Calculated properties

Al$_3$Ga$_4$PAs$_6$ (space group R3m, no. 160); SevenNet-0 (machine-learned potential) (remark: without LO-TO splitting); highest zone-center phonon 355 cm-1
ordered AlTa$_{0.5}$Nb$_{0.5}$O$_4$ (space group Immm, no. 71); MACE-MPA-0+D3(BJ) (machine-learned potential); formation energy -3.00 eV/atom
SrAlGa4 (space group P6/mmm); HISS; lowest optical phonon at the zone centre (negative if imaginary) 65.47 cm⁻¹
Ga$_4$In$_2$PSb$_5$ (space group P3m1, no. 156); r2SCAN+SOC; volume 29.3 Å³/atom
ThOsH6 (space group R-3m), +2% biaxial strain in the (10-10) plane; HSE12; theoretical band gap 3.54 eV
Fe$_6$Ta$_3$ZrHf$_2$ (space group Cmmm, no. 65); DFT-PBEsol; theoretical band gap 0.00 eV
LiTiRhPb (space group F-43m); DFT-PBEsol; shear modulus (Hill average) 48.22 GPa; Young's modulus (Hill average) 128.6 GPa; elastic constant C11 169.9 GPa; elastic constant C12 108.5 GPa; elastic constant C44 65.26 GPa
CuNiIr (space group P3m1, no. 156), at the lattice parameters of CoNiCu; DFT-PBEsol; theoretical band gap 0.00 eV
ZnTe (zinc telluride) (space group P6$_4$22, no. 181), -1.2% equibiaxial strain in (11$\bar{2}$0); DFT (LDA) (remark: without LO-TO splitting); highest zone-center phonon 217 cm-1 [expt.: unstrained ZnTe (zinc blende, F-43m): highest zone-centre phonon 177 cm⁻¹ (single crystal, 300 K, off-resonance Raman)]
Ir$_2$NbTaLa (space group I$\bar{4}$m2, no. 119); PBEsol+DMFT; theoretical band gap 0.00 eV
BaTiAs2O8 (space group P-3m1); DFT-r2SCAN (remark: without LO-TO splitting); highest zone-center phonon 1003 cm-1
Ga$_2$Mo$_5$Hf (space group P$\bar{4}$m2, no. 115); DFT-HSE06; density of states within about 0.2 eV of the Fermi level 0.411 states/eV per atom; shear modulus (Hill average) 96.16 GPa; Young's modulus (Hill average) 251.9 GPa; elastic constant C11 419.5 GPa; elastic constant C12 128.4 GPa; elastic constant C13 124.1 GPa
BiSbO$_3$ (space group Pna2$_1$, no. 33), +1.5% uniaxial strain parallel to [100]; PBE0-1/3; theoretical band gap 4.67 eV
Lu$_2$Ge$_2$O$_7$ (lutetium pyrogermanate) (space group C2/m, no. 12); SCAN+rVV10; formation energy -2.88 eV/atom
CaCu2Zn2 (space group I4/mmm); DFT-PBEsol; volume 16.9 Å³/atom
RbIn4I5 (space group I4/m); WC (remark: doubtful: it includes the strain energy of another functional's geometry); formation energy -0.73 eV/atom
IrCo$_3$Nb$_4$ (space group I4/mmm, no. 139), -3% uniaxial strain parallel to [110]; DFT-r2SCAN; lattice constant a 5.567 Å; lattice constant c 7.446 Å; density 10.67 g/cm³; mean distance to the nearest neighbour 2.671 Å; shortest distance from Co to its first shell of neighbours 2.671 Å; longest distance from Co to its first shell of neighbours 2.783 Å
Ni$_8$V (space group I4/mmm, no. 139); DFT-r2SCAN; magnetic moment 0.32 μB/atom
NiVBaP$_2$ (space group I$\bar{4}$m2, no. 119), -0.8% equibiaxial strain in (110); DFT-PBEsol; magnetic moment 0.19 μB/atom
wurtzite magnesium selenide (space group P6$_3$mc, no. 186); PET-OMat-S+D3(BJ) (machine-learned potential); volume 25.9 Å³/atom
IrRu$_5$Cr$_2$ (space group I4/mmm, no. 139); DFT-r2SCAN (remark: not the ground state; doubtful: the cells may be in different spin or electronic states, so their differences needn't come from the stated change); density 12.64 g/cm³; mean distance to the nearest neighbour 2.648 Å; lattice constant a 5.297 Å; lattice constant c 7.509 Å; mean distance from Ir to its 12 nearest neighbours 2.650 Å; mean distance from Ru to its 12 nearest neighbours 2.650 Å
Ga$_3$Co$_6$NbTa$_2$ (space group Immm, no. 71); DFT-PBEsol; bulk modulus 222 GPa
HgNiYGe$_2$ (space group I$\bar{4}$m2, no. 119), at the lattice parameters of YNiHgSi$_2$; LDA (VWN); density of states within about 0.2 eV of the Fermi level 0.249 states/eV per atom
HgBeGeTe$_4$ (space group I$\bar{4}$, no. 82); DFT-r2SCAN; theoretical smallest direct gap 0.722 eV
AlAuHf (space group P6$_3$/mmc, no. 194), at the lattice parameters of NbAuAl; SevenNet-l3i5 (machine-learned potential) (remark: without LO-TO splitting); highest zone-center phonon 280 cm-1
Ca3CoC4 (space group C2/m); DFT-r2SCAN (remark: without LO-TO splitting); highest zone-center phonon 1645 cm-1
Tl$_2$AgKO$_2$ (space group Cm, no. 8); DFT-r2SCAN (remark: doubtful: two programs disagree under PBEsol); lattice constant a 12.94 Å
V$_2$WC$_3$ (space group Amm2, no. 38); DFT-r2SCAN; density 9.205 g/cm³; mean distance to the nearest neighbour 2.136 Å; lattice constant a 2.733 Å; lattice constant b 2.861 Å; lattice constant c 14.84 Å; mean distance from the V site to its 6 nearest neighbours 2.132 Å
AuNa$_4$IBrCl (space group P2/m, no. 10), -0.8% uniaxial strain parallel to [001]; DFT (LDA); theoretical band gap 2.34 eV
BaTa$_2$O$_6$ (barium metatantalate) (space group C2/m, no. 12); HISS; theoretical band gap 6.38 eV [expt.: BaTa2O6 (orthorhombic): band gap 4.1 eV]
SrSbAs (space group P3m1, no. 156), at the lattice parameters of BaSbAs; AM05 (remark: doubtful); mean Fermi velocity 5.675 10⁵ m/s
C15 CuBe$_2$; DFT (LDA); formation energy -0.16 eV/atom